First-principles data

compound, symmetry, system, theory, volume [Å3/atom], experimental value
V15Nb, Cmmm, -, r2SCAN, 14, -
Zr2TiPtS8, P2/m, +3.6% axial strain in the [010] direction, SevenNet-l3i5+D3(BJ) (machine-learned potential), 20, -
BaCaHgP2, Cmc2_1, -, r2SCAN, 27, -
ZrCu2Sn, P6_3/mmc, -2.4% biaxial strain parallel to (0001), PBEsol, 16, -
MoCoGe, Pnma, pressure: 2 GPa, r2SCAN, 13, -
zinc-blende beryllium monosulfide, F-43m, -2% biaxial strain parallel to (001), HSE06, 14, -
CoAuIn, Imma, -, r2SCAN, 19, -
C6N6O3, P2_1/c, -, HSE06+D3(BJ), 14, "volume 13.90 Å³/atom (293 K, diffraction)"
Cu6InSn, P-6m2, +1.5% biaxial strain in the (0001) plane, PET-OMat-S (machine-learned potential), 15, -
NiSbSe4, C2/m, -, rVV10, 23, -
CdMg3S3Se, Pmm2, -, PET-OMAD-S (machine-learned potential), 24, -
Cd2SSe, Pmmn, -, HSE06, 22, -
C5H9NO3S, P1, pressure: 1.5 GPa, HSE06+D3(BJ), 8, "C5H9NO3S (P1) at ambient pressure: volume 9.70 Å³/atom (298 K, diffraction)"
Al5Sc3, Cmmm, -, HSE06, 19, -
AuAg2Sn3, P6_3/mmc, -, r2SCAN, 23, -
NbMoAl6, P4/mmm, -, SevenNet-0 (machine-learned potential), 16, -
RbNa2Au3BiP, R3m, -, r2SCAN, 26, -
Ga2AlPSe3, Cm, -, PBEsol, 23, -
Ge2PbCl7F, Cm, -, rev-vdW-DF2, 29, -
FePd8, I4/mmm, -, SevenNet-l3i5 (machine-learned potential), 15, -
LuWO4, I41/a, -, PET-MAD-S 1.6 (machine-learned potential), 12, -
MgAg2GeSe4, C2, -, MACE-MPA-0 (machine-learned potential), 27, -
Bi2WO6 (bismuth tungsten oxide), C2/m, -1.5% axial strain in the [010] direction, PBEsol, 14, unstrained Bi2WO6 (C2/m): volume 14.40 Å³/atom (diffraction)
Ru2B3, P6_3/mmc, -, PET-OMat-S (machine-learned potential), 9, volume 9.36 Å³/atom (diffraction)